Computed values

fresnoite (Ba2TiSi2O8) by PBEsol -> atomic volume 14.5 Å^3/atom [expt.: volume = 14.54 Å³/atom (diffraction)]
K3GaF6 (space group Fm-3m) by r2SCAN -> atomic volume 16.4 Å^3/atom [expt.: volume = 16.26 Å³/atom (diffraction)]
trigonal Ni4B2S6O25 (space group P-3, #147) by r2SCAN+U -> atomic volume 11.0 Å^3/atom
tetragonal Li2HgSnSe4 (space group I-42m, #121) by r2SCAN+rVV10 -> atomic volume 25.7 Å^3/atom